{"compound": "Zn2As2O7", "space_group": "C2/m", "system": "+1% biaxial strain in the (100) plane", "method": "DFT (PBE)", "atomic volume [A^3/atom]": 13, "experimental value": "unstrained Zn2As2O7 (C2/c): volume = 12.13 Å³/atom (240 K, diffraction)"}